Calculated properties

Compound & Symmetry & Case & measured & Method & Result \\
\hline
AuCuBi2O2S2 & P-4m2 & - & - & HSE06+D3(BJ) & electron band mass 0.30 m_0 \\
Cr4CoGaS8 (chromium cobalt gallium sulfide) & F-43m & - & - & MACE-MPA-0 (machine-learned potential) & formation enthalpy -0.63 eV/atom \\
LiNbRhTl & F-43m & - & - & GGA-PBEsol & formation enthalpy -0.20 eV/atom \\
intermetallic V2CoMg & F-43m & - & - & PET-OMat-S (machine-learned potential) & aggregate compressional wave velocity VP 5.751 km/s; aggregate shear-wave velocity VS 2.783 km/s; ΘD (elastic) 388.5 K \\
tetragonal BiOBr & P4/nmm & -3% biaxial strain in the (001) plane & BiOBr (layered BiOBr, P4/nmm): refractive index 2.2 (nanostructure, at 1550 nm, in the basal plane, spectral ellipsometry) & rev-vdW-DF2 & strong-absorption onset (α = 10 μm⁻¹) 3.455 eV; reflectance R at λ = 589 nm 23.46 %; index of refraction at 589 nm 2.879; optical constant k at λ = 589 nm 0.000; index of refraction at 193 nm 1.589; optical constant k at λ = 193 nm 2.255 \\
Na2TlInCl4 (sodium thallium indium chloride) & Imma & - & - & r²SCAN & formation enthalpy -1.54 eV/atom \\
intermetallic Hf2Mn3Ir & R-3m & spins parallel & - & AM05 & total magnetic moment per atom 0.30 μ_B/atom \\
TiCrMo2C2N2 & P-3m1 & - & - & optPBE-vdW & calculated bandgap energy 0.00 eV \\
Ca3SiO & Imma & - & band gap 0.87 eV (powder, diffuse reflectance) & HSE & calculated minimum direct energy gap 0.629 eV \\
In2Zr2Se3S3 & Pm & +2% biaxial strain in the (001) plane & - & HSE & volume 25.4 Å³/atom \\
Pd4Cu3Ga & Fmmm & - & - & r²SCAN & average DOS within approximately ±0.4 eV of the Fermi level 0.241 states/eV per atom \\
Fe4Co3 & I4/mmm & - & - & GAM & total magnetic moment per atom 2.40 μ_B/atom \\